{"formula": "MoPt2-type VNi2", "case": "+1% [001] uniaxial strain", "xc": "r2SCAN+rVV10", "mean density of states in a window of roughly ±0.2 eV centred on E_F [states/eV per atom]": 0.806, "average Fermi velocity [10⁵ m/s]": 3.627, "energy relative to the unstrained structure [meV atom⁻¹]": 0.929, "uniaxial tensile stress (negative in compression) [GPa]": 2.721}
{"formula": "NbCo2Sn", "sg": "Fm-3m", "xc": "PBEsol+SOC", "mean density of states in a window of roughly ±0.2 eV centred on E_F [states/eV per atom]": 1.281, "maximum local spin moment [μB]": 0.849, "max. abs. orbital moment on a single atom [μB]": 0.051}
{"formula": "V4ZnC2S", "sg": "P-6m2", "xc": "r2SCAN meta-GGA", "mean density of states in a window of roughly ±0.2 eV centred on E_F [states/eV per atom]": 0.674}
{"formula": "Ta4AlGe", "sg": "I422", "xc": "r2SCAN meta-GGA", "mean density of states in a window of roughly ±0.2 eV centred on E_F [states/eV per atom]": 0.550}
{"formula": "Sc2TiS4", "sg": "Cmmm", "case": "lattice parameters set to Sc2HfS4 values", "xc": "HSE12s", "mean density of states in a window of roughly ±0.2 eV centred on E_F [states/eV per atom]": 0.238, "spin polarisation in the vicinity of the Fermi level [%]": 6.85, "maximum local spin moment [μB]": 0.902}
{"formula": "Ca2Au2AsBi", "sg": "P3m1", "xc": "r2SCAN meta-GGA", "mean density of states in a window of roughly ±0.2 eV centred on E_F [states/eV per atom]": 0.085, "VRH shear modulus G [GPa]": 23.91, "isotropic Young's modulus in the Voigt–Reuss–Hill (VRH) scheme [GPa]": 61.95, "elastic stiffness constant C11 [GPa]": 121.8, "elastic stiffness constant C12 [GPa]": 76.00, "elastic stiffness constant C13 [GPa]": 28.00}
{"formula": "MoPd4", "sg": "I4/m", "xc": "r2SCAN-L", "mean density of states in a window of roughly ±0.2 eV centred on E_F [states/eV per atom]": 0.848}
{"formula": "RhSn2", "sg": "Fm-3m", "case": "lattice parameters set to PtSn2 values", "xc": "r2SCAN meta-GGA", "mean density of states in a window of roughly ±0.2 eV centred on E_F [states/eV per atom]": 0.403, "average Fermi velocity [10⁵ m/s]": 8.315}
{"formula": "Pd3Au", "sg": "I4/mmm", "case": "at 8 GPa", "xc": "GGA-PBEsol", "mean density of states in a window of roughly ±0.2 eV centred on E_F [states/eV per atom]": 1.524, "average Fermi velocity [10⁵ m/s]": 2.564}
{"formula": "TaZnAl2", "sg": "I-4m2", "xc": "optPBE-vdW", "mean density of states in a window of roughly ±0.2 eV centred on E_F [states/eV per atom]": 0.353, "average Fermi velocity [10⁵ m/s]": 5.411}
{"formula": "Zr5Co", "sg": "P4/mmm", "xc": "optB88-vdW", "mean density of states in a window of roughly ±0.2 eV centred on E_F [states/eV per atom]": 1.144}
{"formula": "Hf2B3C", "sg": "Imm2", "case": "lattice parameters set to Y2B3C values", "xc": "HSE06 hybrid DFT", "mean density of states in a window of roughly ±0.2 eV centred on E_F [states/eV per atom]": 0.288}
{"formula": "SrPdAg4", "sg": "F-43m", "xc": "BLYP", "mean density of states in a window of roughly ±0.2 eV centred on E_F [states/eV per atom]": 0.258}
{"formula": "HfMoSe3Te", "sg": "P3m1", "xc": "HSE06 hybrid DFT", "mean density of states in a window of roughly ±0.2 eV centred on E_F [states/eV per atom]": 0.227}
{"formula": "rhombohedral LaFeO3", "sg": "R-3c", "case": "+2.4% biaxial strain in the (0001) plane, other dimensions held", "measured": "unstrained LaFeO3 (Pnma): ordered moment 4.4 μB (for Fe, 110 K, neutron powder diffraction)", "xc": "vdW-DF-C09", "mean density of states in a window of roughly ±0.2 eV centred on E_F [states/eV per atom]": 0.568, "spin polarisation in the vicinity of the Fermi level [%]": -53.22, "maximum local spin moment [μB]": 3.303}
{"formula": "Al2RuPd", "sg": "Fm-3m", "case": "lattice parameters set to Hf2RuPd values", "xc": "r2SCAN-L", "mean density of states in a window of roughly ±0.2 eV centred on E_F [states/eV per atom]": 0.539}